DFT results

When Sn3GeSi12 [Cm] is calculated with r2SCAN (remark: doubtful: the average over energy may be far from the value at the Fermi level itself, and can even change the other way), the electronic density of states near the Fermi level (within about 0.4 eV) is 0.101 states/eV per atom.
When BaIn2O4 (monoclinic, P21/c) is measured, the band gap is 2.8 eV (powder, diffuse reflectance). When cubic BaIn2O4 (barium indium oxide) [Fd-3m] is calculated with RS-DDH, the theoretical widest band gap in the vicinity of the Fermi level is 3.646 eV and the theoretical E_LUMO − E_HOMO is 3.646 eV.